Simulation summary

* cubic VTi₃ (Fm-3m, No. 225): DFT (r2SCAN) bulk modulus 114 GPa
* orthorhombic SnTi₃: DFT (r2SCAN) bulk modulus 110 GPa
* VRh8 (I4/mmm): DFT (r2SCAN) bulk modulus 278 GPa
* hexagonal Al₃IrZr₂ (P6₃/mmc, No. 194): DFT (r2SCAN) bulk modulus 152 GPa
* cubic Cs₂SiH₆ (Fm-3m, No. 225): DFT (r2SCAN) bulk modulus 17 GPa
* Ta2Mo3 (I4/mmm): DFT (r2SCAN) bulk modulus 248 GPa
* tetragonal SnAg₂CaS₄ (P-42m, No. 111): DFT (r2SCAN) bulk modulus 50 GPa
* orthorhombic IrBa₂O₅ (Pnma, No. 62): r2SCAN+rVV10 bulk modulus 98 GPa
* BaNiN (Pnma): DFT (r2SCAN) bulk modulus 62 GPa
* orthorhombic TiZr₂N₃ (Immm, No. 71): DFT (r2SCAN) bulk modulus 265 GPa
* orthorhombic CoMn₂B₂ (Cmmm, No. 65): DFT (r2SCAN) bulk modulus 219 GPa
* monoclinic CrBaF₇ (P2₁/c, No. 14): r2SCAN+U bulk modulus 35 GPa
* chalcopyrite SnCdAs₂: DFT (r2SCAN) bulk modulus 55 GPa
* Ba5As2O2 (Ima2): r2SCAN+rVV10 bulk modulus 43 GPa
* monoclinic V₂LiN₃ (C2/m, No. 12): DFT (r2SCAN) bulk modulus 236 GPa
* monoclinic NiKSbO₄ (Cm, No. 8): r2SCAN+U bulk modulus 76 GPa
* tetragonal Cu₂SrGeS₄ (I-42m, No. 121): DFT (r2SCAN) bulk modulus 61 GPa
* orthorhombic Cu₄Bi₂O₅ (Pnna, No. 52): DFT (r2SCAN) bulk modulus 55 GPa
* rhombohedral ScBi₃O₆ (R-3, No. 148): DFT (r2SCAN) bulk modulus 74 GPa
* hexagonal InFeO₃: r2SCAN+U bulk modulus 188 GPa
* tetragonal Al₃Fe₂ (I4/mmm, No. 139): DFT (r2SCAN) bulk modulus 124 GPa
* orthorhombic Cd₅Au₂Sr (Immm, No. 71): DFT (r2SCAN) bulk modulus 58 GPa
* monoclinic MnCuO₂: DFT (r2SCAN) bulk modulus 129 GPa [measured: bulk modulus = 116 GPa (monoclinic distorted delafossite, powder, synchrotron XRD in diamond anvil cell)]
* tetragonal Al₃Fe₄Si (P4/mmm, No. 123): DFT-PBEsol bulk modulus 208 GPa